Computed values

- 2H-InCuO2: SCAN hole conductivity effective mass (directional harmonic mean) 2.825 m_0
- trigonal GaYN2 (P3m1): DFT-LDA calculated minimum direct band gap 1.202 eV
- tetragonal MgKSb (P4/nmm): DFT-LDA cell volume per atom 29.6 Å³/atom [experiment: volume 31.65 Å³/atom (diffraction)]
- rocksalt MgSe, external pressure of 3 GPa: GW (G₀W₀@LDA) calculated bandgap 2.81 eV [experiment: MgSe (zinc blende, F-43m) at ambient pressure: band gap 4.05 eV (300 K)]
- B2 HfRu (Pm-3m): PBE+SOC density of electronic states g(E) within roughly 0.2 eV on either side of the Fermi level 0.231 states/eV per atom, average v_F 7.187 10⁵ m/s
- KSnP (P63mc): DFT-LDA elastic stiffness coefficient c13 19.03 GPa, elastic stiffness coefficient c33 51.26 GPa, elastic stiffness coefficient c44 20.13 GPa, Hill-averaged Poisson ratio 0.240, isotropic aggregate V_P 4.129 km/s, transverse sound velocity v_t of the polycrystalline aggregate 2.414 km/s
- body-centered cubic Li: WC cell volume per atom 20.1 Å³/atom [experiment: volume 21.05 Å³/atom (20 K, diffraction)]
- cubic SnNi2Li (Fm-3m): DFT-LDA cell volume per atom 12.5 Å³/atom [experiment: volume 13.25 Å³/atom (diffraction)]
- orthorhombic PtIrMoW (Pmm2): DFT-LDA density of electronic states g(E) within roughly 0.2 eV on either side of the Fermi level 0.510 states/eV per atom, average v_F 5.305 10⁵ m/s
- LaAgPb2 (P4/nmm): DFT-LDA density of electronic states g(E) within roughly 0.2 eV on either side of the Fermi level 0.523 states/eV per atom
- trigonal AlBN2 (P3m1), -2.25% strain along the [1-100] axis, no transverse cell relaxation: PET-OMat-S (machine-learned potential) ΔE vs. the undeformed cell 5.705 meV atom⁻¹, σ_uniaxial (tensile > 0) -10.00 GPa
- α-Sc: GGA-PBEsol Debye characteristic temperature from elastic data 379.4 K [experiment: Debye temperature 359 K (hex, low-temperature value)]